Au2In [I4/mmm]
functional: AM05
incompressibility: 111 GPa

Rh3Si2 [C2/m]
functional: r²SCAN
D(E) averaged from about 0.4 eV below to about 0.4 eV above EF: 0.237 states/eV per atom
highest phonon frequency at q = 0 for the cell used in the calculation: 432.5 cm-1

Y2O2S [P-3m1], constrained to the Bi2O2S lattice
functional: GGA-PBEsol
softest optical mode frequency at q = 0 (negative if unstable): 115.9 cm-1

HgZn4SSe4 [R3m], biaxial ε∥ = -1%, (10-10) plane
functional: Stillinger-Weber (force field)
remark: without LO-TO splitting
maximum zone-center phonon frequency (no LO-TO splitting): 435 cm-1

Cs2Ag2SiC3 [Pmm2]
functional: r²SCAN
average electron effective mass: 0.58 m0

ScAgPtZn [F-43m]
functional: HSE
calculated band gap Eg: 0.00 eV

LiCdAlS3 [Cm]
functional: HSE
average distance from the Li site to its 4 nearest neighbors: 2.422 Å

AcZn2PN4 [I-42m], biaxial ε∥ = +2.25%, (100) plane
functional: GGA-PBEsol
atomic volume: 12.6 Å3/atom

Ti4ZnInO2 [P-6m2], biaxial ε∥ = -1.2%, (10-10) plane
functional: GGA-PBEsol
remark: without LO-TO splitting
maximum zone-center phonon frequency (no LO-TO splitting): 516 cm-1

Bi2OSe2 [Cmc2_1]
functional: PET-OMat-S (machine-learned potential)
atomic volume: 25.6 Å3/atom

Ba3As2O8 [R-3m], on the lattice of Ba3Ta2O8
functional: r²SCAN
nearest-neighbor distance averaged over all atoms: 1.922 Å
average distance from the As site to its 4 nearest neighbors: 1.707 Å

EuOH [R-3m], biaxial ε∥ = -1.5%, (0001) plane
functional: PBEsol+SOC
largest single-site spin moment (m_max): 6.019 μ_B
maximum absolute m_orb over all atomic sites: 0.853 μ_B

Sc3AlN4 [C2/m], -0.75% biaxial strain in the (001) plane
functional: B3LYP
calculated Eg (direct): 2.930 eV

BaSr2Zn3O6 [C2], at 4.5 GPa
functional: rigid-ion Morse (force field)
atomic volume: 15.0 Å3/atom

Fe2P2O7 [C2/m]
functional: GGA-PBEsol
atomic volume: 10.9 Å3/atom
experiment: Fe2P2O7 (P21/c): volume 10.37 Å³/atom (296 K, diffraction)

NiPd3Si8 [Pm-3m]
functional: LDA
remark: doubtful
D(E) averaged from about 0.4 eV below to about 0.4 eV above EF: 0.317 states/eV per atom
mixing enthalpy with respect to Fm-3m NiSi2 and Fm-3m PdSi2: 9.584 meV/atom